Q: What does r2SCAN+rVV10, at 300 K with vibrations give for Al3LiRh [Cmcm]?
A: The mean atomic volume at T = 300 K (r²SCAN, lattice vibrations included) is 13.99 Å^3/atom.

Task: estimate the Meep, on r2SCAN with the gap of HSE06 result for Pb2SeTe [R-3m].
Answer: 248 nm extinction ratio as a wire-grid polarizer 15.1 dB and 248 nm transmittance as a wire-grid polarizer 45 %

Q: What does r2SCAN+rVV10 give for the (102) surface of orthorhombic H2Sr?
A: The VBM depth below vacuum is 5.13 eV.

Task: estimate the GGA-PBEsol result for Zn3Ta2O8 [C2/c].
Answer: bulk modulus B_0 128 GPa

Task: estimate the r2SCAN+U result for CrTiN2 [R-3m].
Answer: theoretical density 5.71 g/cm^3, formation energy with respect to competing phases 23 meV atom⁻¹ and DOS at the Fermi level 0.25 per eV per atom

Task: estimate the r²SCAN result for Zr2As3Se [P4mm].
Answer: enthalpy of formation -1.08 eV/atom

Experiment gives CdSe (wurtzite, P63mc) an electronic permittivity of 6.1 (averaged).
Task: estimate the r²SCAN result for CdSe [P63mc].
Answer: high-frequency dielectric constant ε_∞ (r2SCAN) 6.53

Q: What does r2SCAN+rVV10 give for HoSe2 [P4/nmm]?
A: The elastic shear modulus is 43 GPa and the modulus of elasticity is 110 GPa.

In the lab, AlBr4Cu (P-42c) shows a volume of 29.04 Å³/atom (293 K, diffraction).
Task: estimate the r2SCAN+rVV10 result for AlBr4Cu [P-42c].
Answer: V/N 27.8 Å^3/atom

Task: estimate the r2SCAN+rVV10 result for As2O7Tl4 [P-3m1].
Answer: net magnetization 0.00 μB per atom

Task: estimate the r2SCANh result for Bi3LiO6 [P21/c].
Answer: computed electronic band gap 2.78 eV

Q: What does r²SCAN give for FeHf4N2 [Cmcm]?
A: The ratio of the second-largest to the largest principal plasma energy is 0.68, the flat-surface solar absorptance is 50 %, the T_vis (daylight, 10 nm thick film) is 31 %, the −ε_1/ε_2 at 633 nm is 0.00, the reflectivity R(λ = 633 nm) is 47 % and the 633 nm reflectivity contrast between light polarizations is 5 points.

Q: What does r²SCAN give for GaLuO4Zn [P21/m]?
A: The theoretical density is 7.46 g/cm^3 and the cohesive energy E_c is 5.44 eV/atom.

Q: What does r²SCAN give for BaCo2Si2 [I4/mmm]?
A: The enthalpy of formation is -0.39 eV/atom.

Task: estimate the r²SCAN result for GdS3Sc [Pnma].
Answer: enthalpy of formation -2.29 eV/atom

Q: What does r²SCAN give for Nb25O40Sr4 [P2/m]?
A: The net magnetization is 0.00 μB per atom.